Simulation summary

With DFT (r2SCAN), we obtain for orthorhombic MgNb2S4 (Pnnm, No. 58) a strongest infrared line of 273 cm-1, a strongest infrared line's intensity of 329 km/mol, a total infrared intensity of 1152 km/mol and a highest polar longitudinal frequency of 437 cm-1.
With DFT (r2SCAN), we obtain for ZrRhSb (F-43m) (remark: signs depend on the cell's orientation) a Pockels coefficient (r41) of -0.62 pm/V.
Calculations on p-type transport in orthorhombic Ba4AsPO (Cmcm, No. 63) with HSE06 + spin-orbit coupling yield a Seebeck coefficient at 600 K (doping 1e+18 per cm³) of 565 μV/K, a Seebeck coefficient at 600 K (doping 1e+19 per cm³) of 371 μV/K, a Seebeck coefficient at 600 K (doping 1e+20 per cm³) of 207 μV/K and a Seebeck coefficient at 600 K (doping 1e+21 per cm³) of 101 μV/K.
With DFT (r2SCAN), we obtain for orthorhombic NbSn2 (Fddd, No. 70) a rms displacement along one axis at 0 K (Nb) of 0.034 Å and a rms displacement along one axis at 0 K (Sn) of 0.041 Å.
Calculations on holes in Sc4SeS5 (C2/m) with HSE06 + spin-orbit coupling yield a Seebeck coefficient at 900 K (doping 1e+18 per cm³) of 363 μV/K, a Seebeck coefficient at 900 K (doping 1e+19 per cm³) of 503 μV/K, a Seebeck coefficient at 900 K (doping 1e+20 per cm³) of 315 μV/K and a Seebeck coefficient at 900 K (doping 1e+21 per cm³) of 144 μV/K.
With DFT (r2SCAN), we obtain for monoclinic Na2BeF4 (P21/c, No. 14) a rms displacement along one axis at 298 K (Na) of 0.124 Å, a rms displacement along one axis at 298 K (Be) of 0.110 Å and a rms displacement along one axis at 298 K (F) of 0.130 Å.
With DFT (r2SCAN), we obtain for orthorhombic RbIn(SeO3)2 (Pnma, No. 62) a rms displacement along one axis at 298 K (Rb) of 0.141 Å, a rms displacement along one axis at 298 K (In) of 0.092 Å, a rms displacement along one axis at 298 K (Se) of 0.098 Å and a rms displacement along one axis at 298 K (O) of 0.127 Å.
Calculations on hexagonal MgNH (P6/m, No. 175) with DFT (r2SCAN) yield a formation energy of -0.74 eV per atom.
With DFT (r2SCAN), we obtain for ilmenite-type KSbO3 a static dielectric constant of 7.1.
Calculations on p-type transport in orthorhombic ordered Mg0.75Zn0.25O (Cmmm, No. 65) with r2SCAN + spin-orbit coupling yield a Seebeck coefficient at 300 K (doping 1e+18 per cm³) of 860 μV/K, a Seebeck coefficient at 300 K (doping 1e+19 per cm³) of 661 μV/K, a Seebeck coefficient at 300 K (doping 1e+20 per cm³) of 463 μV/K and a Seebeck coefficient at 300 K (doping 1e+21 per cm³) of 265 μV/K.
Calculations on calciotantite (CaTa4O11) with DFT (r2SCAN) yield a mean static permittivity of 34.0, a mean polar phonon of 80 meV and a mean phonon of 47 meV. In experiments on it, the static permittivity is 52.3 (along c, LCR meter).
With r2SCAN+U and HSE06, we obtain for NaFe3(SO4)2(OH)6 (C2) a strongest infrared line of 3570 cm-1, a strongest infrared line's intensity of 2412 km/mol, a total infrared intensity of 22474 km/mol and a highest polar longitudinal frequency of 3594 cm-1.
With DFT (r2SCAN), we obtain for orthorhombic K2Ni3S4 (Fddd, No. 70) a strongest infrared line of 109 cm-1, a strongest infrared line's intensity of 124 km/mol, a total infrared intensity of 501 km/mol and a highest polar longitudinal frequency of 367 cm-1.
Calculations on rhombohedral ordered Mg0.25Zn0.75CO3 (R-3, No. 148) with DFT (r2SCAN) yield a mean on site force constant (Mg) of 155 N/m, a mean on site force constant (Zn) of 128 N/m, a mean on site force constant (C) of 909 N/m and a mean on site force constant (O) of 411 N/m.
With DFT (r2SCAN), we obtain for tetragonal ordered Ba0.5Sr0.5TiO3 (I4mm, No. 107) a powder d of 11.2 pm/V, a largest d with pump and harmonic polarised alike of 13.8 pm/V and a Miller ratio of 0.123 pm/V.
Calculations on p-type transport in trigonal MoNiP8 (P-31c, No. 163) with r2SCAN + spin-orbit coupling (remark: The undoped crystal's own electrons and holes change the coefficient by 10 μV/K or more up to 10²¹ per cm³ at 300 K, up to 10²¹ at 600 K and up to 10²¹ at 900 K, and the second set's often at heavier doping and lower temperature too. Those values hang on the overlap, and on giving electrons and holes the same relaxation time. r2SCAN can close a real gap. HSE06 gives these bands no gap) yield a Seebeck coefficient at 900 K (doping 1e+18 per cm³) of 15 μV/K, a Seebeck coefficient at 900 K (doping 1e+19 per cm³) of 15 μV/K, a Seebeck coefficient at 900 K (doping 1e+20 per cm³) of 20 μV/K and a Seebeck coefficient at 900 K (doping 1e+21 per cm³) of 56 μV/K.
With HSE06 + spin-orbit coupling, we obtain for mobile electrons in hexagonal CoAuS2 (P63/mmc, No. 194) a Seebeck coefficient at 900 K (doping 1e+18 per cm³) of -750 μV/K, a Seebeck coefficient at 900 K (doping 1e+19 per cm³) of -574 μV/K, a Seebeck coefficient at 900 K (doping 1e+20 per cm³) of -377 μV/K and a Seebeck coefficient at 900 K (doping 1e+21 per cm³) of -186 μV/K.
Calculations on MgP2 (P43212) with r2SCAN + spin-orbit coupling yield a undoped conductivity over relaxation time (a, 900 K) of 0.00043 ×10¹⁸ per Ω m s and a undoped conductivity over relaxation time (c, 900 K) of 0.00036 ×10¹⁸ per Ω m s.
Calculations on trigonal Ba3CaRu2O9 (P-3m1, No. 164) with DFT (r2SCAN) yield a rms displacement along one axis at 0 K (Ba) of 0.036 Å, a rms displacement along one axis at 0 K (Ca) of 0.042 Å, a rms displacement along one axis at 0 K (Ru) of 0.030 Å and a rms displacement along one axis at 0 K (O) of 0.060 Å.
With DFT (r2SCAN), we obtain for tetragonal Hf5Si4 (P41212, No. 92) (at 300 K) a cubic forces at classical thermal displacements percent of harmonic of 12, a four phonon percent of heat carrying phonons scattering of 5 and a tunnelling percent of conductivity of 2.
With DFT (r2SCAN), we obtain for Nd3MnGaS7 (P63) a vibrational free energy (50 K) of 35 meV/atom, a vibrational free energy (100 K) of 31 meV/atom, a vibrational free energy (200 K) of 14 meV/atom, a vibrational free energy (298 K) of -14 meV/atom, a vibrational free energy (600 K) of -141 meV/atom and a vibrational free energy (1000 K) of -369 meV/atom.
With DFT (r2SCAN), we obtain for In2SnO5 (Pnma) (at 300 K) a cubic forces at classical thermal displacements percent of harmonic of 14, a four phonon percent of heat carrying phonons scattering of 17 and a tunnelling percent of conductivity of 32.
With r2SCAN+rVV10, we obtain for rhombohedral Bi2MgSe4 (R-3m, No. 166) (at 300 K) a frequency below which heat is carried (50%) of 33 cm-1 and a frequency below which heat is carried (90%) of 95 cm-1.
With r2SCAN+rVV10 and r2SCAN, we obtain for hexagonal AuCN (P6mm, No. 183) an electron Frohlich coupling of 0.114, an electron polaron binding of 4.1 meV, an electron polaron mass of 0.20 m_e and a mean longitudinal polar phonon of 36 meV.
Calculations on orthorhombic Na2MgCl4 (Pbam, No. 55) (at 300 K) with DFT (r2SCAN) yield a median speed (heat carriers along the worst direction) of 1.5 km/s and a median lifetime (heat carriers along the worst direction) of 1.8 ps.
Calculations on monoclinic Cu2MgSiSe2S2 (C2, No. 5) with DFT (r2SCAN) yield an elastic constant (C11) of 109 GPa, an elastic constant (C12) of 61.7 GPa, an elastic constant (C13) of 46.1 GPa, an elastic constant (C22) of 101 GPa, an elastic constant (C23) of 63.7 GPa and an elastic constant (C33) of 112 GPa.
With hybrid DFT (HSE06), we obtain for tetragonal KTeOF3 (P42/n, No. 86) an electronic permittivity of 2.46, a refractive index of 1.57, a birefringence of 0.027, a reflectance below the gap of 0.049 and an electronic polarisability of 7.85 Å³ per formula unit.
With DFT (r2SCAN), we obtain for rhombohedral AuGaO2 (R-3m, No. 166) a mean phonon frequency (Au) of 105 cm-1, a mean phonon frequency (Ga) of 232 cm-1 and a mean phonon frequency (O) of 474 cm-1.
With DFT (r2SCAN), we obtain for trigonal RuIrF6 (P312, No. 149) (at 300 K) a cubic forces at classical thermal displacements percent of harmonic of 17, a four phonon percent of heat carrying phonons scattering of 12 and a tunnelling percent of conductivity of 2.
Calculations on Ag3VS4 (Pmn21) with DFT (r2SCAN) yield a strongest infrared line of 453 cm-1, a strongest infrared line's intensity of 1113 km/mol, a total infrared intensity of 3199 km/mol and a highest polar longitudinal frequency of 485 cm-1.
With r2SCAN+U, we obtain for monoclinic MgFeGe2O6 (C2/c, No. 15) (at 600 K) a lattice thermal conductivity of 5.1 W/(m K), an isotopically pure lattice thermal conductivity of 5.1 W/(m K), a lattice thermal conductivity in 100 nm grains of 3.8 W/(m K), a lattice thermal diffusivity of 1.5 mm²/s, an isochoric heat capacity of 3.39 MJ/(m³ K) and a heat capacity weighted anharmonic linewidth percent of frequency of 3.2.
Calculations on mobile electrons in monoclinic BaSn2O3 (C2/c, No. 15) with HSE06 + spin-orbit coupling yield a highest power factor over relaxation time (300 K) of 15 ×10¹⁰ W/(m K² s), a highest power factor over relaxation time (600 K) of 29 ×10¹⁰ W/(m K² s) and a highest power factor over relaxation time (900 K) of 40 ×10¹⁰ W/(m K² s).